First-principles data

GGA-PBE predicts that a neutral tungsten-on-zirconium antisite in cubic ZrW₂ (Fd3̄m, #227) (supercell of 24 atoms, under tungsten-rich conditions) has an E_f of 1.25 eV.
HSE gives the (110) surface plane of tetragonal PbSnTe₂ (P4/mmm, #123) (12.7 Å thin film) an electron affinity of 3.38 eV.
GGA-PBE predicts that a scandium substitutional on zirconium (site 2 of 2) in rhombohedral ordered Zr₀.₇₅Ti₀.₂₅N (R3̄m, #166) (1 out of 12) has a substitutional energy of -0.53 eV.
GGA-PBEsol predicts that the (112̄0) surface plane of hexagonal LiPt (P6̄m2, #187) (8.3 Å thin film) (remark: doubtful: it includes the strain energy of another functional's geometry) has a surface energy σ of 1.70 J/m2.
PET-OMAD-S (machine-learned potential) gives Sn substituting for Si in Nb4FeSi (P4/mcc) (1 in 4) a substitutional energy of 1.99 eV.
PBE+D3(BJ) gives a 2D form of trigonal TiSSe (P3m1, #156) (1 ML) a cleavage energy Ecl of 0.53 J/m2.
In the lab, MnO2 (rutile, P42/mnm) shows an ordered moment of 2.34 μB (for Mn, neutron scattering). In the lab, MnO2 (β, P42/mnm) shows a band gap of 0.26 eV. PBE0 gives MnO2 (P42nm) a calculated largest energy gap near the Fermi level of 2.844 eV, a calculated energy separation between the highest filled and lowest empty states of 2.844 eV and a highest spin moment of any atom of 2.551 μB.
PET-OMAD-S (machine-learned potential) predicts that an aluminum substitutional on silicon in stishovite (SiO₂) (P4₂/mnm, #136) (1 out of 8) has a substitutional energy of 1.45 eV.
SevenNet-l3i5+D3(BJ) (machine-learned potential) gives tetragonal ordered Mg₀.₄Cd₀.₂Hg₀.₄S (I4̄m2, #119) (remark: without LO-TO splitting) a maximum zone-center phonon frequency (no LO-TO splitting) of 348 cm^-1.
WC predicts that Se substituting for Cl (6-fold site) in MgAg6Cl8 (I4/mmm) (1 in 16) (remark: doubtful: it includes the strain energy of another functional's geometry) has a substitutional energy of 1.41 eV.
rVV10 predicts that a silver substitutional on ruthenium (site 1 of 2) in hexagonal ordered W₀.₅Mo₀.₅Ru₃ (P6̄m2, #187) (16.7% Ag substitution) has a density of states N(E) averaged over approximately EF ± 0.4 eV of 0.793 states/eV per atom.
GGA-PBE predicts that an antimony substitutional on tellurium in cubic InBTeF₄ (F4̄3m, #216) (1 out of 4) (remark: doubtful: the average over energy may be far from the value at the Fermi level itself, and can even change the other way) has a density of states N(E) averaged over approximately EF ± 0.4 eV of 0.269 states/eV per atom.